Simulation summary

Calculations on CuIn2 (Fm-3m) with PET-OMAD-S (machine-learned potential) yield a Hill-averaged shear modulus G_H of 26.35 GPa, a Young's modulus (Voigt–Reuss–Hill average) of 69.84 GPa, a single-crystal elastic constant C11 of 103.9 GPa, a single-crystal elastic constant C12 of 48.03 GPa, a single-crystal elastic constant C44 of 25.32 GPa and a max. Γ phonon freq. (computed cell) of 176.4 cm⁻¹.

With OFR2, we obtain for TaMoRu3Pt3 (P-6m2) an atomic volume of 14.6 A^3/atom.

Calculations on Zr8Co2NiPt (P422) with EAM (force field) yield a softest optical mode frequency at q = 0 (negative if unstable) of 75.62 cm⁻¹.

Calculations on SrMgCu (P4/nmm) with PET-OMAD-S (machine-learned potential) yield an incompressibility of 31 GPa.

With optB86b-vdW, we obtain for cadmium selenide (Fm-3m) (under biaxial strain of +2% in the (001) plane) a softest optical mode frequency at q = 0 (negative if unstable) of 65.30 cm⁻¹.

With r²SCAN, we obtain for SrCuO6I (P312) a softest optical mode frequency at q = 0 (negative if unstable) of 124.0 cm⁻¹.

With MACE-MPA-0 (machine-learned potential), we obtain for Al4AsSb3 (R3m) (in the Ga4AsSb3 lattice) (remark: without LO-TO splitting) a highest phonon wavenumber at q = 0 (without LO–TO splitting) of 318 cm⁻¹.

With WC, we obtain for stannite Cu2CdSnS4 (I-42m) (remark: doubtful: it includes the strain energy of another functional's geometry) a formation energy per atom of -0.44 eV per atom.

Calculations on MgSc2SeSTe2 (P1) with r²SCAN yield a computed lowest direct bandgap of 1.919 eV.

With optB88-vdW, we obtain for TaNbSi (Fmmm) an atomic volume of 16.4 A^3/atom.

Calculations on Ba2SrRuO6 (I4/m) (-1.5% biaxial strain in the (001) plane, other dimensions held) with PET-OMat-S (machine-learned potential) (remark: not the ground state) yield a softest optical mode frequency at q = 0 (negative if unstable) of 56.77 cm⁻¹.

With PET-OMat-S+D3(BJ) (machine-learned potential), we obtain for GaPS2Se2 (C2) an atomic volume of 23.5 A^3/atom.

With MACE-MPA-0 (machine-learned potential), we obtain for silver trifluoride (P6322) a softest optical mode frequency at q = 0 (negative if unstable) of 113.8 cm⁻¹.

With BLYP+D3(BJ), we obtain for CaGaH5 (P21) (under biaxial strain of +1% in the (001) plane) an energy relative to the unstrained structure of 0.547 meV per atom and a mean in-plane stress σ_∥ (positive = tensile) of 0.845 GPa.

With MS1, we obtain for beta-calcium nitride an atomic volume of 18.7 A^3/atom.

With GW (G0W0@PBEsol), we obtain for InGaBP3 (P3m1) (uniaxially strained by -1% along [0001]) a computed E_g of 0.69 eV.

Calculations on aluminium monoxide (I4/mmm) with GGA-PBEsol yield a formation energy per atom of -2.37 eV per atom.

With HSE06+D3(BJ), we obtain for TiSn2S3Se3 (R3) a computed lowest direct bandgap of 1.179 eV and a hole conductivity effective mass (directional harmonic mean) of 0.589 m₀.

With r2SCAN+SOC, we obtain for FrAg3S2 (P-3m1) an atomic volume of 32.4 A^3/atom.

Calculations on quartz-type germania (under biaxial strain of +3% in the (0001) plane) with SG4 yield an atomic volume of 14.4 A^3/atom. When unstrained GeO2 (P3221) is measured, the volume is 13.53 Å³/atom (diffraction).

With GGA-PBEsol, we obtain for Pb3SrNb2O9 (P-3m1) a CBM effective mass of 0.50 m₀.

Calculations on ScMnAsO (P4/nmm) (-0.5% biaxial strain in the (001) plane) with CHGNet 0.3.0 (machine-learned potential) yield an energy relative to the unstrained structure of 0.525 meV per atom and a mean in-plane stress σ_∥ (positive = tensile) of -0.958 GPa.

Calculations on Sr2BN2Cl (R-3m) (on the lattice of Sr2BN2Br) with M05 yield a computed lowest direct bandgap of 5.128 eV.

With r²SCAN, we obtain for MgBeGe2As4 (I-4) a hole conductivity effective mass (directional harmonic mean) of 0.213 m₀.